Formula, Symmetry, System, Theory, Theoretical energy gap [eV], measured
TiIr2Ga intermetallic, #139, -, HSE12s, 0.00, -
Cr2ZrS4 (chromium zirconium sulfide), #12, "AFM, alternating (100) planes", vdW-DF2, 0.00, -
MoPd6Au2 intermetallic, #12, -, HSE12s, 0.00, -
BaLa2O4 (barium lanthanum oxide), #63, -, evGW0@r²SCAN, 4.14, -
Sn4PtS10 (tin platinum sulfide), #12, -, evGW@r²SCAN, 2.49, -
Sb2 Se2 Te1, #166, [0001] axis strained uniaxially by -1%, B3LYP+SOC, 0.91, -
Sr2CPNIBr, Pm, on the lattice of Ba2CPNIBr, r²SCAN, 3.19, -
chalcopyrite CuGaTe2, -, -, evGW0@r²SCAN, 1.23, "band gap 1.24 eV (chalcopyrite, direct)"
Ba1 Co1 O6 Sr1 V1, #216, -, HSE, 2.64, -
LaScO3, Imma, on the lattice of LaYO3, B1WC, 4.99, unstrained LaScO3 (Pnma): band gap 6.0 eV (onset of optical conductivity)
C27H20OSe2, #2, -, HSE06+D3, 2.50, -
Ti5Pt3Ni2Ge5 (titanium platinum nickel germanide), #5, 10 GPa, GW (G0W0 from r²SCAN), 1.08, -
Al2 In2 Li4 S5 Se3, #1, under biaxial strain of +1% in the (100) plane, HSE, 3.57, -
CoPt2Ni9 intermetallic, #123, [100] axis strained uniaxially by +1.6%, TM, 0.00, -
MgY2Se4 (magnesium yttrium selenide), #82, -, PBEsol0, 3.86, -
Li8ZrSnO8, Amm2, -, mBJ, 5.17, -